Calculated properties

1. Hf1 O6 Pb2 Ta1 (space group Fm3̄m): MACE-MPA-0 (machine-learned potential) polycrystalline longitudinal sound velocity 4.822 km s⁻¹, vt (polycrystal) 2.430 km s⁻¹, Debye temperature from elastic constants 336.2 K
2. Al7 Mo1 (space group Pm3̄): PET-MAD-S 1.6 (machine-learned potential) polycrystalline longitudinal sound velocity 7.255 km s⁻¹, vt (polycrystal) 4.099 km s⁻¹, Debye temperature from elastic constants 542.0 K
3. wurtzite GaAs (space group P63mc): PBEsol polycrystalline longitudinal sound velocity 4.804 km s⁻¹, vt (polycrystal) 2.787 km s⁻¹, Debye temperature from elastic constants 322.7 K [experimental value: GaAs (F-43m): longitudinal speed of sound 5.24 km/s, transverse speed of sound 3.35 km/s (single crystal, 300 K, piezoelectrically active shear mode), Debye temperature 350 K]
4. Bi1 P1 Sr3 (space group Pm3̄m): PBEsol+D3(BJ) polycrystalline longitudinal sound velocity 3.849 km s⁻¹, vt (polycrystal) 2.318 km s⁻¹, Debye temperature from elastic constants 232.3 K
5. L10 NiFe (space group P4/mmm): PBEsol polycrystalline longitudinal sound velocity 6.200 km s⁻¹, vt (polycrystal) 3.384 km s⁻¹, Debye temperature from elastic constants 509.1 K [experimental value: NiFe (alloy, Fm-3m): Debye temperature 419 K (from elastic constants, from low-temperature single-crystal elastic constants)]
6. Al1 Mn6 Si1 (space group Pm3̄): SevenNet-l3i5 (machine-learned potential) polycrystalline longitudinal sound velocity 6.843 km s⁻¹, vt (polycrystal) 3.835 km s⁻¹, Debye temperature from elastic constants 565.6 K
7. AuCu3-type ScGa₃: PET-OMat-S (machine-learned potential) polycrystalline longitudinal sound velocity 4.447 km s⁻¹, vt (polycrystal) 2.411 km s⁻¹, Debye temperature from elastic constants 308.3 K
8. AgSn3 (space group Pm-3m): PET-MAD-S 1.6 (machine-learned potential) polycrystalline longitudinal sound velocity 2.850 km s⁻¹, vt (polycrystal) 1.022 km s⁻¹, Debye temperature from elastic constants 119.1 K